Computed values

KLi3ThO4 in P21/m | r²SCAN | magnetic moment: 0.00 μB/atom
Nb6WBi in Pm-3 | r²SCAN | magnetic moment: 0.00 μB/atom
MnNi5Li2O8 in P42/mmc, element: Li | r2SCAN+U | mean binding energy of the Li: 3.99 eV | mean voltage for removing all the Li: 3.99 V | swelling with the Li, against the emptied crystal: 2.7 % | energy above rivals with all the Li removed: 78 meV per atom | largest strain on taking out all its Li: 1.4 %
Y2O3 (yttrium sesquioxide) in R3 | r²SCAN | bulk modulus: 83 GPa [observed: Y2O3 (C-type cubic bixbyite, Ia-3): bulk modulus 147 GPa (powder, high-pressure XRD)]
Zr3InN5 in Cm | r²SCAN | formation energy: -1.35 eV/atom
Ti2NiLa4N7 in I4mm | r²SCAN | volume: 15.4 Å³/atom
AgCu2SbO4 in C2/c | r2SCAN+rVV10 | density: 7.34 g/cm³ | energy above competing phases: 76 meV/atom | cohesive energy: 4.13 eV/atom
Au2Zn2O3 in P21/c | r²SCAN | magnetic moment: 0.00 μB/atom
VO2 (vanadium(IV) oxide) in I41/amd | r2SCAN+U | calculated least direct gap: 0.76 eV
TaSrSO7 in Cm | r²SCAN | formation energy: -2.42 eV/atom
Nb2Ba2O5 in P4/mmm | r²SCAN | volume: 15.4 Å³/atom
AlBO3 in Pbcn | r²SCAN | density: 3.54 g/cm³ | energy above competing phases: 59 meV/atom | cohesive energy: 6.56 eV/atom